lanthanum manganese antimonide LaMnSb2 [P4/nmm] by LDA => electronic density of states near the Fermi level (within about 0.2 eV) 1.010 states/eV per atom, highest spin moment of any atom 3.025 μ_B
lanthanum yttrium scandium oxide La2YScO6 [P-6m2], -3% uniaxial strain along [0001] by PBEsol => strain energy 17.66 meV atom⁻¹, applied uniaxial stress (σ > 0 for tension) -9.686 GPa
Ta4Ni [I4/m], on the lattice of Ta4Pd by r2SCAN => electronic density of states near the Fermi level (within about 0.2 eV) 1.087 states/eV per atom
Si7C [Pm], at 10 GPa by r2SCAN => maximum distance from C to its first-shell neighbors 2.018 Å, volume change -7.593 %
Ca4HgTe4S [Immm] by LDA => average electron effective mass 0.73 m_e
lanthanum platinum lead silicide LaPtPb2Si [I4mm], +2.4% uniaxial strain along [110] by r2SCAN => average strain perpendicular to the loading direction -0.809 %
Co8Mn3FeGa4 intermetallic [Pm-3m] by PBEsol => calculated electronic band gap 0.00 eV
C5H10N2O2 [C2/c] by LDA (remark: doubtful: it includes the strain energy of another functional's geometry) => formation energy -0.37 eV per atom
ZnSbP [P3m1] by PBEsol => electronic density of states near the Fermi level (within about 0.2 eV) 0.355 states/eV per atom, mean carrier speed at the Fermi energy 9.091 10⁵ m/s
C6H8N2O2 [P21/c], at 1.5 GPa by HSE06+D3 => calculated electronic band gap 3.13 eV
barium aluminum oxide BaAl4O7 [C2/c], +2.4% uniaxial strain along [001] by PBEsol => calculated min. direct gap 3.775 eV
LiCaBN2 [I-4m2] by PET-OMAD-S (machine-learned potential) => shear modulus (VRH average) 12.81 GPa, Young's modulus (Voigt–Reuss–Hill average) 35.93 GPa, elastic constant C11 75.48 GPa, elastic constant C12 61.39 GPa, elastic constant C13 44.93 GPa, elastic constant C33 97.53 GPa
Ca2MgSO6 [Fm-3m] by HSE06@PBE => calculated electronic band gap 4.92 eV
C2H6Hg [P2_1/c] by mBEEF (remark: doubtful) => hole effective mass (harmonic mean over directions) 2.554 m_e
AgNi2AsO6 [R3], spins ferromagnetic by r2SCAN => highest spin moment of any atom 1.618 μ_B
B1 CsF by AM05 => average volume per atom 27.5 Å³ per atom [experiment: volume = 27.11 Å³/atom (diffraction)]